With r²SCAN, we obtain for CdCl$_2$ (space group P4$_2$/mnm, #136) a volume of 25.4 Å³ per atom. When CdCl2 (R-3m) is measured, the volume is 24.94 Å³/atom (diffraction).